DFT results

| Formula | Symmetry | System | expt. | Functional | Volume [Å3/atom] |
|---|---|---|---|---|---|
| Cu$_{2}$GeSSe$_{2}$ | Cmc2$_{1}$, orthorhombic | - | - | rSCAN | 20.4 |
| ordered Fe$_{2}$In$_{0.5}$Ga$_{0.5}$ | P$\bar{3}$m1, trigonal | 2/2 SL | - | DFT (PBEsol) | 13.0 |
| ordered In$_{0.5}$Ga$_{0.5}$P$_{0.5}$As$_{0.25}$Sb$_{0.25}$ | P$\bar{4}$, tetragonal | 2/2 SL | - | GFN1-xTB (tight binding) | 25.7 |
| Mg5Cd5Y2 | Pmmm | 1 + 1 superlattice | - | r2SCAN meta-GGA | 23.0 |
| AuAg | P4/nmm, tetragonal | 4/4 SL | - | PBEsol+D3 | 16.7 |
| Mg3ZnSe4 | P-43m | - | - | r2SCAN meta-GGA | 25.3 |
| WCr2 | Fd-3m | - | - | r2SCAN meta-GGA | 12.8 |
| ditantalum silicide | I4/mcm, tetragonal | - | - | HSE06 hybrid DFT | 16.0 |
| ordered Ta$_{0.5}$Nb$_{0.5}$Mo$_{4}$ | P4/m, tetragonal | 1/1 SL | - | SG4 | 15.8 |
| C15 Cr$_{2}$Ti | - | - | Cr2Ti (P63/mmc): volume 14.05 Å³/atom (diffraction) | HISS | 12.8 |
| ordered NaSrZn$_{0.5}$Hg$_{0.5}$Bi | P$\bar{4}$m2, tetragonal | 1/1 SL | - | HSE06 hybrid DFT | 30.6 |
| ZrCa$_{2}$SiO$_{6}$ | P4/mmm, tetragonal | 1/1 SL | - | AM05 | 11.8 |
| CuNb$_{2}$ | I4/mcm, tetragonal | - | - | DFT (PBEsol) | 15.6 |
| Li4AgAuSb2 | P-4m2 | 2 + 2 superlattice | - | PET-MAD-S 1.6 (machine-learned potential) | 17.8 |
| CuRuPdHf | P4/mmm, tetragonal | 1/1 SL | - | TM | 14.7 |
| niobium diphosphide | C2/m, monoclinic | - | - | PET-MAD-S 1.6 (machine-learned potential) | 16.1 |
| AuCoCaSiGe | Imm2, orthorhombic | 1/1 SL | - | DFT (PBEsol) | 17.1 |
| SnCu$_{3}$ | P6$_{3}$/mmc, hexagonal | - | SnCu3 (Cmcm): volume 14.29 Å³/atom (293 K, diffraction) | SevenNet-0 (machine-learned potential) | 14.5 |
| A15 vanadium-gallium | - | - | - | r2SCAN meta-GGA | 13.5 |
| Y2CuAgO4 | P-6m2 | 1 + 1 superlattice | - | MACE-MPA-0 (machine-learned potential) | 16.6 |
| Pb$_{2}$MgCaP$_{4}$ | I$\bar{4}$, tetragonal | 3/3 SL | - | HSE06 hybrid DFT | 28.5 |
| Ni$_{3}$Ba | R$\bar{3}$m, rhombohedral | - | - | DFT (PBEsol) | 18.7 |
| YGaSiGe | P4/mmm | 1 + 1 superlattice | - | DFT (PBEsol) | 18.4 |
| ordered Sr$_{0.5}$Ca$_{0.5}$F$_{2}$ | P4/nmm, tetragonal | 2/2 SL | - | HSE06 hybrid DFT | 15.0 |